DFT results

formula & space group & system & method & atomic volume [Å3/atom] & experiment \\
\hline
LiI & Fm-3m & at 1 GPa & PBEsol & 25 & LiI (Fm-3m) at ambient pressure: volume = 27.00 Å³/atom (diffraction) \\
ZrTiVN & P-6m2 & -2% biaxial strain in the (0001) plane & PET-OMAD-S (machine-learned potential) & 14 & - \\
Al1 B1 P2 & C2/m & at 2 GPa & rev-vdW-DF2 & 14 & - \\
Hf1 O8 Si2 Ti1 & I-4m2 & -2.4% biaxial strain in the (001) plane & PET-OMat-S (machine-learned potential) & 10 & - \\
Fe2 Nd1 Sb2 & I4/mmm & - & PBE & 22 & - \\
tetragonal lead monoxide & - & - & vdW-DF2 & 24 & volume = 19.64 Å³/atom (diffraction) \\
TiAl3-type TaNi3 & - & - & PBEsol & 12 & volume = 12.26 Å³/atom (diffraction) \\
O4 Si1 Sn1 & I-4 & - & PBE & 18 & - \\
VTa2NbC4 & Pmm2 & -2.25% uniaxial strain along [100] & r²SCAN & 11 & - \\
Br6 Gd4 S3 & C2/c & - & PBE+U & 27 & - \\
Ge1 O2 Sn1 & Cm & - & rev-vdW-DF2 & 17 & - \\
Ag1 Cs2 F6 Y1 & Fm-3m & +3% biaxial strain in the (110) plane & PBE & 21 & - \\
Al4 As1 N1 Sb2 & R3m & - & LDA & 22 & - \\
Ge1 Si3 & R3m & - & LDA & 20 & - \\
L10 titanium aluminide & - & - & MS2 & 16 & - \\
NaCrO2 & C2/m & - & revTPSS & 10 & - \\
MgZnSn4O10 & Amm2 & +1% biaxial strain in the (001) plane & PET-OMat-S (machine-learned potential) & 14 & - \\
Li2ZnSnS4 & I-42m & -0.75% uniaxial strain along [100] & PET-OMAD-S (machine-learned potential) & 21 & - \\
Mo1 Re1 S8 Ta2 & Cm & - & PBE+D3(BJ) & 18 & - \\
As1 In3 Sb2 & I-4m2 & - & PBE & 35 & - \\
Al1 As2 Ga2 P1 & I-4m2 & - & PET-OMAD-S+D3(BJ) (machine-learned potential) & 21 & - \\
Br1 Cl1 Cs1 Li1 & R3m & at 1 GPa & PET-OMat-S+D3(BJ) (machine-learned potential) & 28 & - \\
CdGeP2 (cadmium germanium phosphide) & R3m & +3% biaxial strain in the (0001) plane & PET-OMat-S (machine-learned potential) & 25 & unstrained CdGeP2 (I-42d): volume = 22.15 Å³/atom (diffraction) \\
Al1 Ga1 In2 N4 & I-42m & - & PBE & 13 & - \\